Simulation summary

Task: estimate the DFT (r2SCAN) result for Cl1 H1 Yb1 (P4/nmm, No. 129).
Answer: elastic shear modulus 31.7 GPa and E 78 GPa

Q: What does r²SCAN linear response, mean field give for BaCrS2 (P4/nmm)?
A: The linear-response MFA antiferromagnetic transition temperature T_N is 637 K.

Q: What does DFT (PBE) give for rhombohedral lead scandium tantalate?
A: The cell volume per atom is 13.9 Å3/atom.

Task: estimate the r²SCAN+U result for manganese(II) oxide (P-6m2, No. 187).
Answer: heat of formation -1.90 eV atom⁻¹
Experiment gives MnO (Fm-3m) a formation enthalpy of -385 kJ/mol (298 K).